* Na9Ag3BiNb3O16 (R3m), neutral O vacancy: r²SCANh total magnetic moment change ΔM upon vacancy formation 0.00 μB
* Sc$_{7}$MoBr$_{12}$ (R$\bar{3}$): r²SCAN+rVV10 ρ$_{calc}$ 4.20 g cm⁻³, energy relative to competing phases 81 meV per atom, cohesive energy 4.20 eV per atom
* NaLuO$_{2}$ (R$\bar{3}$m): DFT-r2SCAN ρ$_{calc}$ 7.31 g cm⁻³, energy relative to competing phases -141 meV per atom, cohesive energy 5.83 eV per atom
* ScNiSi (Pnma): DFT-r2SCAN V/N 15 Å³ per atom [measured: volume = 14.81 Å³/atom (diffraction)]